Q: What does PBEsol give for zinc-blende aluminium antimonide (-0.8% uniaxial strain along [110])?
A: The calculated bandgap energy is 1.07 eV.
Experimentally, unstrained AlSb (zincblende, F-43m) has a band gap of 1.6 eV (0 K).

Task: estimate the r2SCAN result for AlB2-type niobium diboride (-2% uniaxial strain along [0001]).
Answer: lowest zone-center optical phonon frequency (negative if imaginary) 432.9 cm⁻¹

Q: What does PET-OMat-S (machine-learned potential) give for tantalum(IV) carbide (TaC) (P6<sub>3</sub>/mmc) (started as wurtzite)?
A: The average volume per atom is 13.2 Å^3/atom.
When TaC (Fm-3m) is measured, the volume is 11.04 Å³/atom (diffraction).

Task: estimate the HSE06 result for SbBiO4 (Cmcm).
Answer: calculated bandgap energy 3.31 eV

Task: estimate the LDA result for CdGeO<sub>2</sub>I<sub>2</sub> (Pmm2).
Answer: formation energy from the elements -1.02 eV atom⁻¹

Q: What does PBE give for Fe2TiO5 (Cmc21) (+1.5% uniaxial strain along [100])?
A: The magnetic moment per atom is 0.00 μB per atom.

Task: estimate the MACE-MPA-0 (machine-learned potential) result for CoNi2Cu4 (Imm2).
Answer: lowest zone-center optical phonon frequency (negative if imaginary) 70.71 cm⁻¹

Task: estimate the PBEsol result for NiAs-type baria (P6<sub>3</sub>/mmc) (-1.6% uniaxial strain along [1-100]).
Answer: energy relative to the unstrained structure 1.296 meV per atom and uniaxial stress (+ tensile, − compressive) -1.172 GPa

Task: estimate the PBE result for Si<sub>3</sub>Ge<sub>2</sub>Sn (P3m1).
Answer: electronic DOS in a window of about ±0.2 eV centered on the Fermi energy 0.069 states/eV per atom

Task: estimate the PBE result for Co<sub>2</sub>Al<sub>2</sub>WTi (P-4m2).
Answer: electronic DOS in a window of about ±0.4 eV centered on the Fermi energy 0.970 states/eV per atom, spin polarisation in the vicinity of the Fermi level -3.38 %, largest atomic spin magnetic moment 0.312 μ_B and energy difference ΔE with respect to the Imm2 ordered configuration 73.44 meV per atom

Task: estimate the MACE-MPA-0+D3(BJ) (machine-learned potential) result for Mo<sub>3</sub>WS<sub>5</sub>Se<sub>3</sub> (Cm) (+0.8% biaxial strain in the (100) plane).
Answer: average volume per atom 18.9 Å^3/atom

Task: estimate the AM05 result for TiSc<sub>2</sub>SrO<sub>6</sub> (R32).
Answer: electron effective mass 1.08 m_e

Q: What does PET-OMat-S (machine-learned potential) give for palladium (Pd) (Fm-3m)?
A: The Voigt–Reuss–Hill shear modulus is 36.21 GPa, the Young's modulus (Voigt–Reuss–Hill average) is 101.0 GPa, the stiffness matrix element C11 is 178.4 GPa, the stiffness matrix element C12 is 149.6 GPa and the stiffness matrix element C44 is 65.80 GPa.
Experiment gives Pd (Fm-3m) a shear modulus of 46.15 GPa (cubic, 298 K), a Young's modulus of 123 GPa (polycrystal, conventional grain size), a C11 of 234 GPa, a C12 of 171 GPa (fcc, single crystal) and a C44 of 72 GPa (cubic, single crystal, 298 K, adiabatic).

Q: What does PBE give for Ga<sub>2</sub>SnTe<sub>4</sub> (I-4m2) (at 4 GPa)?
A: The electronic DOS in a window of about ±0.2 eV centered on the Fermi energy is 0.462 states/eV per atom.

Q: What does PBEsol give for Co<sub>6</sub>Cu (Cmcm)?
A: The calculated density is 9.059 g cm⁻³, the mean nearest-neighbour distance is 2.289 angstrom, the lattice parameter a is 6.926 angstrom, the b-axis length is 5.661 angstrom, the lattice parameter c is 7.800 angstrom and the avg. NN distance at the Cu site (10 neighbors) is 2.351 angstrom.

Task: estimate the r2SCAN result for Mo<sub>3</sub>W (C2/m) (-1% biaxial strain in the (010) plane).
Answer: average volume per atom 15.6 Å^3/atom